First-principles data

1. Mg2AuInS4 (I-42m): HSE06 hybrid DFT theoretical E_gap 2.16 eV
2. orthorhombic Ge4Te2SeS (Fmm2, no. 42): HSE06 hybrid DFT theoretical E_gap 0.21 eV
3. monoclinic Na8As2Se (C2/m, no. 12): HSE06 hybrid DFT theoretical E_gap 0.81 eV
4. TaIrS4 (Pmn21): HSE06 hybrid DFT theoretical E_gap 1.01 eV
5. monoclinic Ca2ZnBiAs (P2_1/m, no. 11): HSE06 hybrid DFT theoretical E_gap 0.73 eV
6. tetragonal Ti3AuGa2 (P4/mmm, no. 123): r2SCAN meta-GGA theoretical E_gap 0.00 eV
7. triclinic Co2As2O7 (cobalt(II) pyroarsenate) (P-1, no. 2): HSE06 hybrid DFT theoretical E_gap 3.44 eV
8. tetragonal Rb4OI2 (I4/mmm, no. 139): HSE06 hybrid DFT theoretical E_gap 2.02 eV
9. rhombohedral SrAu6Ge (R-3m, no. 166): HSE06 hybrid DFT theoretical E_gap 0.00 eV
10. hexagonal CaIr2 (P6_3/mmc, no. 194): HSE06 hybrid DFT theoretical E_gap 0.00 eV; vs experiment: CaIr2 (C15, Fd-3m): band gap 0 eV (a metal, no gap)
11. rhombohedral FrBi(SO4)2 (R-3, no. 148): HSE06 hybrid DFT theoretical E_gap 5.92 eV
12. orthorhombic AgBiOSe (Pca2_1, no. 29): HSE06 hybrid DFT theoretical E_gap 1.42 eV; vs experiment: AgBiOSe (P4/nmm): band gap 0.95 eV (powder, diffuse reflectance)
13. orthorhombic SrPd2Ge (Pnma, no. 62): r2SCAN meta-GGA theoretical E_gap 0.00 eV
14. triclinic C15H10BrClO3 (P-1, no. 2): HSE06 hybrid DFT theoretical E_gap 4.13 eV
15. ZnIn2Te2S2 (P1): HSE06 hybrid DFT theoretical E_gap 1.79 eV
16. rhombohedral Bi2CdRhO6 (R3, no. 146): r2SCAN meta-GGA theoretical E_gap 0.00 eV